## Cs2PdO2 (Immm)
GGA-PBEsol results
directionally averaged hole effective mass (harmonic mean): 1.317 m_e
Hill shear modulus: 24.87 GPa
E_Hill: 65.30 GPa
ν (Hill average): 0.313
longitudinal sound speed in the polycrystalline material: 3.653 km/s

## In3CuO (No. 127)
MACE-MPA-0 (machine-learned potential) results
remark: doubtful: it relaxed to a cell whose proportions differ from the given one's by over 8%
incompressibility: 98 GPa

## LaYAl2O6 (No. 164)
MACE-MPA-0 (machine-learned potential) results
Hill shear modulus: 35.47 GPa
E_Hill: 98.53 GPa
c11: 149.7 GPa
c12: 137.7 GPa
c13: 133.7 GPa
c33: 268.9 GPa

## V2CrMn (No. 225)
GGA-PBEsol results
mean density of states in a window of roughly ±0.2 eV centred on EF: 0.622 states/eV per atom
mean magnitude of the group velocity on the Fermi surface: 4.551 10⁵ m/s
Hill shear modulus: 106.0 GPa
E_Hill: 278.9 GPa
c11: 480.2 GPa
c12: 138.6 GPa

## Hg2NI (P63/mmc)
GLLB-SC results
calculated smallest valence-to-conduction band gap at the same k-point: 1.271 eV

## FeAu9Cu2 (No. 123)
PET-OMat-S (machine-learned potential) results
volume per atom: 16.6 Å^3/atom

## Hf3Cr2In3 (No. 71), spins alternating (001) planes
GGA-PBEsol results
mean density of states in a window of roughly ±0.4 eV centred on EF: 0.890 states/eV per atom
maximum atom-resolved spin moment: 1.922 μ_B
energy difference ΔE relative to the ferromagnetically initialised solution: 1.61 meV per Cr atom

## Sr3CuTiO6 (No. 15)
PBEsol+DMFT results
calculated band gap: 2.70 eV

## BaKNiF6 (P312)
MACE-MPA-0 (machine-learned potential) results
volume per atom: 18.7 Å^3/atom

## MgCdZn4Se6 (No. 156), -0.75% uniaxial strain along [1-100]
HSE results
volume per atom: 24.5 Å^3/atom

## Al2Se5 (No. 12), at 4.5 GPa
r2SCAN+D3(BJ) results
d_max from Al to its first coordination shell: 2.417 Å
volume change: -12.40 %

## Pt3AgGa2 (No. 123)
GAM results
remark: doubtful: it relaxed to a cell whose proportions differ from the given one's by over 8%
R at 589 nm: 55.52 %
real refractive index (589 nm): 2.396
k at 589 nm: 3.165
real refractive index (193 nm): 2.004
k at 193 nm: 1.904

## La4ZnCdAs8 (No. 121), +1% uniaxial strain along [100]
r²SCAN results
mean density of states in a window of roughly ±0.4 eV centred on EF: 0.240 states/eV per atom
energy relative to the unstrained structure: 0.946 meV/atom
axial stress under uniaxial loading (tensile positive): 1.220 GPa

## ordered AlP0.75Sb0.25 (No. 115)
BEEF-vdW results
remark: doubtful
directionally averaged hole effective mass (harmonic mean): 0.368 m_e

## BaCo2Si2 (No. 139)
GGA-PBEsol results
volume per atom: 18.0 Å^3/atom

## Ag8In (No. 139)
PET-OMAD-S (machine-learned potential) results
c44: 45.77 GPa
ν (Hill average): 0.349
longitudinal sound speed in the polycrystalline material: 3.830 km/s
transverse sound velocity vt of the polycrystalline aggregate: 1.845 km/s
Debye temperature (elastic): 239.8 K

## ScPtCu2 (No. 123)
GGA-PBEsol results
volume per atom: 14.3 Å^3/atom

## C10H14O4Pt (No. 2), at 1.5 GPa
r2SCAN+rVV10 results
remark: without LO-TO splitting
ω_max(Γ): 3204 1/cm

## Ag2CuSnS4 (I-42m)
LDA results
mean density of states in a window of roughly ±0.2 eV centred on EF: 0.599 states/eV per atom

## β-tetrathiafulvalene (C6H4S4), at 1.5 GPa
rVV10 results
volume per atom: 13.0 Å^3/atom
experimental value: C6H4S4 (P-1) at ambient pressure: volume = 14.46 Å³/atom (100 K, diffraction)

## AlTeF (No. 2)
PET-MAD-S 1.6+D3(BJ) (machine-learned potential) results
remark: without LO-TO splitting
ω_max(Γ): 584 1/cm

## cubic Mn3Ga (No. 225), +1% biaxial strain in the (111) plane
r²SCAN results
remark: doubtful
volume per atom: 14.8 Å^3/atom

## InAl5PAs5 (No. 25)
HSE results
formation enthalpy: -0.59 eV atom⁻¹

## B3N2As (R32), -1.5% biaxial strain in the (0001) plane
r2SCAN+rVV10 results
energy relative to the unstrained structure: 7.380 meV/atom
⟨σ∥⟩ (tension positive): -6.119 GPa